First-principles data

Ca2Ni2Si (Fdd2) by DFT-r2SCAN (remark: metallic, and in good metals electrons carry most of the heat) => Pugh's ratio B/G 2.22, longitudinal sound velocity vL 5.35 km s⁻¹, transverse sound velocity 2.84 km s⁻¹, Debye sound velocity vD 3.17 km s⁻¹, TD 357 K, minimum phonon thermal conductivity 0.87 W/(m·K)
CaPd4Cu2 (I4/mmm) by DFT-r2SCAN (remark: metallic, and in good metals electrons carry most of the heat) => Pugh's ratio B/G 4.03, longitudinal sound velocity vL 4.37 km s⁻¹, transverse sound velocity 1.89 km s⁻¹, Debye sound velocity vD 2.13 km s⁻¹, TD 253 K, minimum phonon thermal conductivity 0.72 W/(m·K)
FeNi5 (Amm2) by DFT-r2SCAN (remark: metallic, and in good metals electrons carry most of the heat) => Pugh's ratio B/G 2.51, longitudinal sound velocity vL 6.01 km s⁻¹, transverse sound velocity 3.06 km s⁻¹, Debye sound velocity vD 3.43 km s⁻¹, TD 463 K, minimum phonon thermal conductivity 1.4 W/(m·K)
orthorhombic CsPbCl3 (Pnma) by r2SCAN+rVV10 => Pugh's ratio B/G 3.10, longitudinal sound velocity vL 2.81 km s⁻¹, transverse sound velocity 1.33 km s⁻¹, Debye sound velocity vD 1.50 km s⁻¹, TD 137 K, minimum phonon thermal conductivity 0.29 W/(m·K); vs experiment: CsPbCl3 (cubic perovskite, Pm-3m): longitudinal speed of sound = 2.594 km/s (323 K, isotropic Hill average from single-crystal constants, pulse ultrasonic elastic constants), transverse speed of sound = 1.166 km/s (single crystal, 323 K, isotropic Hill average from single-crystal elastic constants, ultrasonic pulse), Debye temperature = 119 K (single crystal, 323 K, from elastic constants, isotropic Hill average from single-crystal elastic constants, ultrasonic pulse)
HfMnRuIr (F-43m) by DFT-r2SCAN (remark: metallic, and in good metals electrons carry most of the heat) => Pugh's ratio B/G 2.37, longitudinal sound velocity vL 4.82 km s⁻¹, transverse sound velocity 2.50 km s⁻¹, Debye sound velocity vD 2.80 km s⁻¹, TD 334 K, minimum phonon thermal conductivity 0.88 W/(m·K)
LaRhAuSi2 (I-4m2) by DFT-r2SCAN (remark: metallic, and in good metals electrons carry most of the heat) => Pugh's ratio B/G 2.58, longitudinal sound velocity vL 4.71 km s⁻¹, transverse sound velocity 2.38 km s⁻¹, Debye sound velocity vD 2.67 km s⁻¹, TD 301 K, minimum phonon thermal conductivity 0.75 W/(m·K)
silver aluminium diselenide (P3m1) by DFT-r2SCAN => Pugh's ratio B/G 2.80, longitudinal sound velocity vL 4.26 km s⁻¹, transverse sound velocity 2.09 km s⁻¹, Debye sound velocity vD 2.35 km s⁻¹, TD 252 K, minimum phonon thermal conductivity 0.61 W/(m·K)
dicesium telluride (Pnma) by r2SCAN+rVV10 => Pugh's ratio B/G 2.03, longitudinal sound velocity vL 1.85 km s⁻¹, transverse sound velocity 1.01 km s⁻¹, Debye sound velocity vD 1.13 km s⁻¹, TD 92 K, minimum phonon thermal conductivity 0.16 W/(m·K)
La6BiAs5 (C2/m) by r2SCAN+rVV10 (remark: metallic, and in good metals electrons carry most of the heat) => Pugh's ratio B/G 1.63, longitudinal sound velocity vL 4.37 km s⁻¹, transverse sound velocity 2.54 km s⁻¹, Debye sound velocity vD 2.82 km s⁻¹, TD 268 K, minimum phonon thermal conductivity 0.54 W/(m·K)
Ti2Rh5Al (Pbam) by DFT-r2SCAN (remark: metallic, and in good metals electrons carry most of the heat) => Pugh's ratio B/G 2.15, longitudinal sound velocity vL 6.28 km s⁻¹, transverse sound velocity 3.37 km s⁻¹, Debye sound velocity vD 3.76 km s⁻¹, TD 465 K, minimum phonon thermal conductivity 1.3 W/(m·K)
BaFe(BO3)2 (P-1) by r2SCAN+U => Pugh's ratio B/G 2.53, longitudinal sound velocity vL 5.86 km s⁻¹, transverse sound velocity 2.98 km s⁻¹, Debye sound velocity vD 3.34 km s⁻¹, TD 433 K, minimum phonon thermal conductivity 1.2 W/(m·K)
Tl3TaS4 (I-43m) by r2SCAN+rVV10 => Pugh's ratio B/G 4.00, longitudinal sound velocity vL 2.32 km s⁻¹, transverse sound velocity 1.01 km s⁻¹, Debye sound velocity vD 1.14 km s⁻¹, TD 111 K, minimum phonon thermal conductivity 0.26 W/(m·K)
La2AuIn2 (C2/m) by DFT-r2SCAN (remark: metallic, and in good metals electrons carry most of the heat) => Pugh's ratio B/G 2.31, longitudinal sound velocity vL 3.41 km s⁻¹, transverse sound velocity 1.79 km s⁻¹, Debye sound velocity vD 2.00 km s⁻¹, TD 195 K, minimum phonon thermal conductivity 0.42 W/(m·K)
LuCu4Al8 (I4/mmm) by DFT-r2SCAN (remark: metallic, and in good metals electrons carry most of the heat) => Pugh's ratio B/G 1.59, longitudinal sound velocity vL 6.17 km s⁻¹, transverse sound velocity 3.61 km s⁻¹, Debye sound velocity vD 4.00 km s⁻¹, TD 485 K, minimum phonon thermal conductivity 1.2 W/(m·K)
Y3InO6 (R-3) by DFT-r2SCAN => Pugh's ratio B/G 2.48, longitudinal sound velocity vL 6.55 km s⁻¹, transverse sound velocity 3.35 km s⁻¹, Debye sound velocity vD 3.76 km s⁻¹, TD 459 K, minimum phonon thermal conductivity 1.2 W/(m·K)
lithium hexafluorohafnate (P-31m) by DFT-r2SCAN => Pugh's ratio B/G 1.57, longitudinal sound velocity vL 4.88 km s⁻¹, transverse sound velocity 2.86 km s⁻¹, Debye sound velocity vD 3.17 km s⁻¹, TD 427 K, minimum phonon thermal conductivity 1.2 W/(m·K)
NHS2O4F2 (P21) by r2SCAN+rVV10 => Pugh's ratio B/G 1.89, longitudinal sound velocity vL 3.27 km s⁻¹, transverse sound velocity 1.82 km s⁻¹, Debye sound velocity vD 2.03 km s⁻¹, TD 259 K, minimum phonon thermal conductivity 0.71 W/(m·K)
HfRh5 (Cmmm) by DFT-r2SCAN (remark: metallic, and in good metals electrons carry most of the heat) => Pugh's ratio B/G 1.99, longitudinal sound velocity vL 5.63 km s⁻¹, transverse sound velocity 3.09 km s⁻¹, Debye sound velocity vD 3.44 km s⁻¹, TD 419 K, minimum phonon thermal conductivity 1.1 W/(m·K)
CaC6 (P63/mmc) by DFT-r2SCAN (remark: metallic, and in good metals electrons carry most of the heat) => Pugh's ratio B/G 1.53, longitudinal sound velocity vL 11.1 km s⁻¹, transverse sound velocity 6.56 km s⁻¹, Debye sound velocity vD 7.27 km s⁻¹, TD 993 K, minimum phonon thermal conductivity 2.8 W/(m·K); vs experiment: CaC6 (R-3m): Debye temperature = 598 K (calorimetric, relaxation calorimetry)
CrMn2GaC (P4/mmm) by DFT-r2SCAN (remark: metallic, and in good metals electrons carry most of the heat) => Pugh's ratio B/G 1.52, longitudinal sound velocity vL 6.43 km s⁻¹, transverse sound velocity 3.81 km s⁻¹, Debye sound velocity vD 4.22 km s⁻¹, TD 546 K, minimum phonon thermal conductivity 1.5 W/(m·K)
BaRh4S8 (C2/m) by DFT-r2SCAN => Pugh's ratio B/G 1.93, longitudinal sound velocity vL 5.68 km s⁻¹, transverse sound velocity 3.15 km s⁻¹, Debye sound velocity vD 3.51 km s⁻¹, TD 396 K, minimum phonon thermal conductivity 0.96 W/(m·K)
Nb2WFe (P4/mmm) by DFT-r2SCAN (remark: metallic, and in good metals electrons carry most of the heat) => Pugh's ratio B/G 3.14, longitudinal sound velocity vL 5.03 km s⁻¹, transverse sound velocity 2.38 km s⁻¹, Debye sound velocity vD 2.68 km s⁻¹, TD 317 K, minimum phonon thermal conductivity 0.86 W/(m·K)
calcium orthosilicate (P21/c) by DFT-r2SCAN => Pugh's ratio B/G 2.16, longitudinal sound velocity vL 7.17 km s⁻¹, transverse sound velocity 3.84 km s⁻¹, Debye sound velocity vD 4.29 km s⁻¹, TD 537 K, minimum phonon thermal conductivity 1.5 W/(m·K)
MnPd5 (P-62m) by DFT-r2SCAN (remark: metallic, and in good metals electrons carry most of the heat) => Pugh's ratio B/G 3.27, longitudinal sound velocity vL 4.67 km s⁻¹, transverse sound velocity 2.18 km s⁻¹, Debye sound velocity vD 2.45 km s⁻¹, TD 296 K, minimum phonon thermal conductivity 0.83 W/(m·K)
MoMnRh2 (I4/mmm) by DFT-r2SCAN (remark: metallic, and in good metals electrons carry most of the heat) => Pugh's ratio B/G 2.10, longitudinal sound velocity vL 5.84 km s⁻¹, transverse sound velocity 3.16 km s⁻¹, Debye sound velocity vD 3.52 km s⁻¹, TD 434 K, minimum phonon thermal conductivity 1.2 W/(m·K)
SrAl2As2 (P2/m) by DFT-r2SCAN => Pugh's ratio B/G 1.44, longitudinal sound velocity vL 5.33 km s⁻¹, transverse sound velocity 3.20 km s⁻¹, Debye sound velocity vD 3.54 km s⁻¹, TD 362 K, minimum phonon thermal conductivity 0.77 W/(m·K)
RbSbO2 (C2/c) by DFT-r2SCAN => Pugh's ratio B/G 1.80, longitudinal sound velocity vL 3.18 km s⁻¹, transverse sound velocity 1.80 km s⁻¹, Debye sound velocity vD 2.00 km s⁻¹, TD 215 K, minimum phonon thermal conductivity 0.49 W/(m·K)
VW5Al2 (P-4m2) by DFT-r2SCAN (remark: metallic, and in good metals electrons carry most of the heat) => Pugh's ratio B/G 1.75, longitudinal sound velocity vL 5.62 km s⁻¹, transverse sound velocity 3.20 km s⁻¹, Debye sound velocity vD 3.56 km s⁻¹, TD 429 K, minimum phonon thermal conductivity 1.1 W/(m·K)
Ba4SbAsO (Cmcm) by r2SCAN+rVV10 => Pugh's ratio B/G 1.83, longitudinal sound velocity vL 3.64 km s⁻¹, transverse sound velocity 2.05 km s⁻¹, Debye sound velocity vD 2.28 km s⁻¹, TD 209 K, minimum phonon thermal conductivity 0.41 W/(m·K)
U4Tc7Si6 (Im-3m) by DFT-r2SCAN (remark: metallic, and in good metals electrons carry most of the heat) => Pugh's ratio B/G 1.79, longitudinal sound velocity vL 5.42 km s⁻¹, transverse sound velocity 3.07 km s⁻¹, Debye sound velocity vD 3.41 km s⁻¹, TD 401 K, minimum phonon thermal conductivity 1.0 W/(m·K)
La4SnBiO (Cmcm) by r2SCAN+rVV10 (remark: metallic, and in good metals electrons carry most of the heat) => Pugh's ratio B/G 1.89, longitudinal sound velocity vL 3.74 km s⁻¹, transverse sound velocity 2.08 km s⁻¹, Debye sound velocity vD 2.32 km s⁻¹, TD 223 K, minimum phonon thermal conductivity 0.46 W/(m·K)
NbVW4 (P4/mmm) by DFT-r2SCAN (remark: metallic, and in good metals electrons carry most of the heat) => Pugh's ratio B/G 2.29, longitudinal sound velocity vL 5.29 km s⁻¹, transverse sound velocity 2.78 km s⁻¹, Debye sound velocity vD 3.11 km s⁻¹, TD 369 K, minimum phonon thermal conductivity 0.96 W/(m·K)